PET-OMAD-S (machine-learned potential) run on NiPtSi₂(100) surface (Pmn2₁), film thickness 5.3 Å finished: surface energy = 1.8 J m-2
PBEsol run on CoLiAs(001) surface (P4/nmm), film thickness 18.2 Å (remark: doubtful) finished: extent of the slab's atomic coordinates along the surface normal = 16.02 Å
HSE06 run on VTaO₅(010) surface (P2₁/m), film thickness 9.3 Å finished: EA = 4.8 eV
PBEsol run on HfSi₇C₈ (Pm) finished: length of lattice vector a = 5.444 Å, unit-cell edge length b = 3.132 Å, lattice parameter c = 10.29 Å, β angle of the conventional unit cell = 90.43 degrees
LAK run on wurtzite boron monophosphide(112̄0) surface, film thickness 14.4 Å finished: computed minimum direct energy gap = 1.702 eV; vs experiment: BP (F-43m): smallest direct gap = 4.25 eV (film, photo- and electroreflectance)
LDA run on TiSnS4 (I-4), neutral Sn vacancy, 30-atom cell, from the pure elements finished: formation energy = 2.1 eV
PBE run on alpha-GeTe (R3m), neutral Ge vacancy, 32-atom cell finished: average outward movement of the atoms coordinating the defect site = 0.024 Å, maximum host-atom displacement = 0.146 Å
PET-OMat-S+D3(BJ) (machine-learned potential) run on Ga₃InTe₂Se₂ (P3m1), Pb on the Ga site (site 2 of 3), 1 out of 12 finished: substitution energy E_sub = 1.1 eV
PBEsol run on Ge₂Si₅ (Imm2), As on the Ge site (site 4 of 4), 1 out of 8 finished: computed ε(lowest unoccupied) − ε(highest occupied) = 0.000 eV
PET-OMat-S (machine-learned potential) run on Pt2CdZn (P4/mmm), (110) surface, 4.1 Å film finished: surface energy = 1.2 J m-2
PBE run on CSi₃(112̄0) surface (P3m1), film thickness 5.1 Å finished: surface energy = 0.9 J m-2
PBEsol run on ScSbO₄ (I4̄), Lu on the Sc site, 1 out of 8 finished: substitution energy E_sub = 0.1 eV
PBE run on Au₂RbCsSe₂, thin film exposing the (010) face, ~11 Å thick, indexed on the ordered crystal's axes, outermost Rb replaced by K finished: average nearest-neighbour interatomic distance = 2.800 Å, thickness t measured between outermost atomic centres = 7.328 Å, nearest-neighbour distance from a substitution site to the rest of the slab = 3.222 Å
MACE-MPA-0 (machine-learned potential) run on nickel monoaluminide (NiAl) (R3̄m), Pt on the Ni site, +1.6% biaxial strain in the (0001) plane (cubic {111}), 1 in 16 substituted finished: substitution energy E_sub = -0.9 eV
MACE-MPA-0 (machine-learned potential) run on GaInN₂ (P3m1), neutral missing N atom (next to 1 Ga and 3 In), 36-atom supercell, referenced to the pure elements finished: formation energy = 1.1 eV
PBE run on Pt₂Co₅Fe₃ (P4/mmm), Ga on the Co site (8-fold site), 1 out of 20 finished: electronic density of states near the Fermi level (within about 0.4 eV) = 0.870 states/eV per atom, spin polarisation of the electronic states near the Fermi level = -55.85 %, net spin magnetization integrated over the cell = 69.11 Bohr magnetons, maximum site-projected spin moment = 2.740 Bohr magnetons
PBEsol run on manganese monophosphide (MnP) (Pnma), (100) surface plane, film thickness 10.3 Å finished: surface energy = 2.9 J m-2
HSEsol run on 2H-CuAlO2 (P63/mmc), under -2.4% of biaxial strain in the (0001) plane finished: computed maximum gap around the Fermi energy = 3.408 eV, computed ε(lowest unoccupied) − ε(highest occupied) = 3.408 eV
PBE run on AgSrSeF(100) surface (P4/nmm), film thickness 10.5 Å finished: ionization energy = 3.8 eV
rigid-ion Morse (force field) run on ZnMg₄O₅(010) surface (Immm), film thickness 4.2 Å finished: surface energy = 1.1 J m-2
SevenNet-0 (machine-learned potential) run on Nb₂AsP(010) surface (Imm2), film thickness 6.8 Å finished: surface energy = 1.9 J m-2
PBEsol+D3 run on diantimony trisulfide (Sb₂S₃) (C2/m), 2D form, 2-layer stack finished: computed minimum direct energy gap = 0.934 eV; vs experiment: bulk Sb2S3 (Pnma): smallest direct gap = 1.72 eV (single crystal, optical absorption)
vdW-DF-C09 run on AlFeF₅(100) surface (Immm), film thickness 7.2 Å (remark: doubtful: it includes the strain energy of another functional's geometry) finished: surface energy = 0.9 J m-2
revPBE run on TaIrSi2 (Pmn21), (010) surface, 11.2 Å film finished: electronic density of states near the Fermi level (within about 0.2 eV) = 0.627 states/eV per atom
PBE run on HfSi₃O₈ (P2/m), N on the O site (site 2 of 4), with 6.25% nitrogen finished: length of lattice vector a = 4.385 Å, unit-cell edge length b = 2.850 Å, lattice parameter c = 8.954 Å, average nearest-neighbor distance at the 3-coordinate dopant site = 1.984 Å, ΔV_atom/V_atom = 0.588 %
WC run on Pb4HfZr3S12 (Pm) (remark: doubtful: it includes the strain energy of another functional's geometry) finished: formation energy per atom = -1.2 eV per atom
PBEsol run on Al₃P₂As (Imm2) finished: atomic volume = 21 A^3/atom
PBE+D3 run on aluminium nitride (AlN) (F4̄3m) (remark: doubtful: it includes the strain energy of another functional's geometry) finished: formation energy per atom = -1.5 eV per atom; vs experiment: AlN (P63mc): formation enthalpy = -318 kJ/mol (298.15 K)
SevenNet-0 (machine-learned potential) run on HfGeO4 (I41/a) finished: atomic volume = 11 A^3/atom; vs experiment: volume = 10.34 Å³/atom (diffraction)
PBE run on Ga₃PAs₂(010) surface (Imm2), film thickness 6.0 Å finished: surface energy = 0.6 J m-2
PBEsol run on NbZrHfN₃ (C2), O on the N site (site 1 of 3), 1 out of 15 (remark: doubtful: it includes the strain energy of another functional's geometry) finished: substitution energy E_sub = -1.1 eV
B3LYP run on NaO (P31m), F substituting for O (site 1 of 2), 1 in 18 finished: computed maximum gap around the Fermi energy = 2.245 eV, computed ε(lowest unoccupied) − ε(highest occupied) = 2.147 eV, net spin magnetization integrated over the cell = 1 Bohr magnetons, maximum site-projected spin moment = 0.732 Bohr magnetons